In the lab, unstrained Ga2O3 (C2/m) shows a volume of 10.44 Å³/atom (273 K, diffraction). When α-Ga2O3 (-3% biaxial strain in the (0001) plane) is calculated with PET-MAD-S 1.6 (machine-learned potential), the volume is 9.3 Å³ per atom.
We ran r2SCAN on Mg3Si2GeAs6 in P31m and found that its density is 3.698 g/cm³, its mean distance to the nearest neighbour is 2.389 Å, its lattice constant a is 7.034 Å, its lattice constant c is 6.824 Å and its mean distance from the As site to its first shell of neighbours is 2.522 Å.
We ran PBE+U on CoF11NaZr2 in C2/m and found that its computed gap between filled and empty bands at the mesh's k-points, which can be wider than the band gap (0 if under 0.1 eV) is 3.55 eV.
We ran r²SCAN+rVV10 on AgCl6CsKSb in F-43m and found that its hole mass (harmonic mean over directions) is 0.376 m_e.
In experiments on Al0.5In0.5P (alloy, F-43m), the smallest direct gap is 2.69 eV (film, 5 K). When AlInP2 in P-4m2 (-3% uniaxial strain along [001], other dimensions held) is calculated with B3PW91, the computed band gap is 2.83 eV.
We ran PET-OMAD-S (machine-learned potential) on Pt3Si4Ti in Pm (at 6 GPa) and found that its volume is 14.5 Å³ per atom.
When ScInN2 in C2/m (-2.25% biaxial strain in the (001) plane) is calculated with PBEsol, the mean electron effective mass is 0.41 electron masses.
When zinc-blende GaSb (+3% uniaxial strain along [111], other dimensions held) is calculated with rev-vdW-DF2, the lowest optical phonon at the zone centre (negative if imaginary) is 191.2 cm⁻¹.
When Ba3O9Ti2Zr in P4mm (at 15 GPa) is calculated with PBEsol, the computed smallest direct gap is 1.976 eV.
When a sheet of GeMgO4Sn2 is calculated with revPBE (remark: doubtful), the ionization potential is 4.49 eV.
When MoO5W in Amm2 (-1% biaxial strain in the (100) plane) is calculated with PBE, the computed band gap is 0.00 eV.
We ran rev-vdW-DF2 on B3In3N4P2 in P3m1 and found that its density is 5.079 g/cm³, its mean distance to the nearest neighbour is 2.032 Å, its lattice constant a is 2.936 Å, its lattice constant c is 21.68 Å and its mean distance from the In site to its first shell of neighbours is 2.222 Å.
We ran PW91+SOC on NaAsF6 in Fm-3m and found that its computed smallest direct gap is 4.984 eV.
When Br3Cs2I3Nb2 in Amm2 (-1% biaxial strain in the (001) plane) is calculated with r2SCAN, the computed band gap is 0.88 eV.
When BrCrS in Pmmn is calculated with LDA, the volume is 20.9 Å³ per atom.
We ran revPBE on O8Ta3W in Cmmm (+1% biaxial strain in the (001) plane) and found that its density of states within about 0.4 eV of the Fermi level is 0.429 states/eV per atom.
We ran SevenNet-0+D3(BJ) (machine-learned potential) on CdGa2O4 spinel and found that its bulk modulus is 169 GPa.
Experiment gives unstrained AlC2Ta3 (P63/mmc) a = 3.1, c = 19.2 Å (293 K, diffraction) and a density of 12.2 g/cm³ (theoretical density from lattice parameters). We ran PBEsol on AlC2Ta3 MAX phase (-0.75% biaxial strain in the (10-10) plane) and found that its lattice constant c is 19.00 Å, its density is 12.71 g/cm³, its mean distance to the nearest neighbour is 2.282 Å, its shortest distance from Al to its first shell of neighbours is 2.822 Å, its longest distance from Al to its first shell of neighbours is 3.080 Å and its strain normal to the (10-10) plane is 0.429 %.
As measured, B2Mo (phase not stated) has a Debye temperature of 534 K (calorimetric, low-temperature heat capacity). We ran r2SCAN on B2Mo in P63/mmc and found that its elastic Debye temperature is 906.4 K.
We ran HSEsol on SnSi2GeSe8 in P2 and found that its computed smallest direct gap is 2.167 eV.
When S2Se4Sn3 in P3m1 (+1.5% uniaxial strain along [1-100]) is calculated with PBE+D3(BJ), the volume is 24.7 Å³ per atom.
We ran PET-OMat-S (machine-learned potential) on AsP5Ta6 in P-62m (+1% uniaxial strain along [0001]) and found that its volume is 16.2 Å³ per atom.
We ran PBE on AgCsO in I4/mmm (-2% biaxial strain in the (001) plane) and found that its lowest optical phonon at the zone centre (negative if imaginary) is 32.49 cm⁻¹.
When GeSi2Sn in P-4m2 (+1.5% biaxial strain in the (001) plane) is calculated with HSE06, the computed band gap is 0.55 eV.
When CGa2O in P3m1 is calculated with LDA, the volume is 12.0 Å³ per atom.
We ran PBE on SnGeSb4Te8 in Cm (-2% uniaxial strain along [001]) and found that its lattice constant a is 13.94 Å, its lattice constant b is 6.163 Å, its lattice constant c is 12.20 Å, its density is 5.923 g/cm³, its mean distance to the nearest neighbour is 2.883 Å and its shortest distance from Sn to its first shell of neighbours is 2.906 Å.
When RuNbN2 in P4/mmm is calculated with SCAN, the volume is 10.4 Å³ per atom.
Experiment gives Zn0.75Mg0.25S (alloy, P63mc) a band gap of 3.95 eV (film, 300 K, optical transmission). We ran HSE06@PBE on MgS4Zn3 in Pmm2 and found that its computed band gap is 3.38 eV.
When Ba2GeMoO6 in P4/mmm is calculated with MACE-MPA-0 (machine-learned potential), the bulk modulus is 135 GPa.
When TiNi2Zn in Fm-3m is calculated with r2SCAN, the density of states within about 0.2 eV of the Fermi level is 0.704 states/eV per atom and the mean Fermi velocity is 3.788 10⁵ m/s.
When NbSi4Ti in F222 is calculated with PBE, the volume is 14.5 Å³ per atom.
We ran r2SCAN on Ag3CuIn8 in C222 (-3% biaxial strain in the (001) plane) and found that its lattice constant a is 5.368 Å, its lattice constant b is 9.394 Å, its lattice constant c is 9.894 Å, its density is 8.692 g/cm³, its mean distance to the nearest neighbour is 2.812 Å and its shortest distance from In to its first shell of neighbours is 2.853 Å.